| Compound | Space group | System | expt. | Method | Remark | Result |
|---|---|---|---|---|---|---|
| GeTiO₄ | Cc, No. 9 | +2% equibiaxial strain in (100), other strain components zero | - | DFT (r2SCAN) | without LO-TO splitting | highest phonon wavenumber at q = 0 (without LO–TO splitting) 1022 cm^-1 |
| hcp Ti | - | [0001]–[112̄0] shear strain: +1.8% | - | PET-OMAD-S (machine-learned potential) | - | E(ε) − E(0) 0.630 meV/atom; tangential stress 0.716 GPa |
| Sc₂SiGeO₇ | Cm, No. 8 | - | - | hybrid DFT (HSE06) | - | computed bandgap energy 6.47 eV |
| wurtzite ZnTe | P6₃mc, No. 186 | - | volume = 27.59 Å³/atom (diffraction) | r2SCAN+D3(BJ) | - | cell volume per atom 27.8 Å³ per atom |
| Ti₂Rh₂SbAs | P4̄m2, No. 115 | - | - | DFT-PBEsol | - | formation energy -0.86 eV per atom |
| La4GaPS2 | P2/m | - | - | DFT (r2SCAN) | - | average distance from the La site to its 6 nearest neighbors 3.026 Å |
| NaBO₂ | Cmc2₁, No. 36 | uniaxial strain ∥ [010]: +3%, transverse dimensions constant | - | PET-OMat-S+D3(BJ) (machine-learned potential) | doubtful: it relaxed to a cell whose proportions differ from the given one's by over 8% | lowest ω_opt(Γ) (< 0 if imaginary) 52.92 cm^-1 |
| HfTiZr₂S₆Se₂ | Cm, No. 8 | - | - | MACE-MPA-0+D3(BJ) (machine-learned potential) | doubtful: the cell and its end members may not have kept one structure | mixing energy relative to HfZrS₃Se and TiZrS₃Se in the Pm structure 3.280 meV/atom |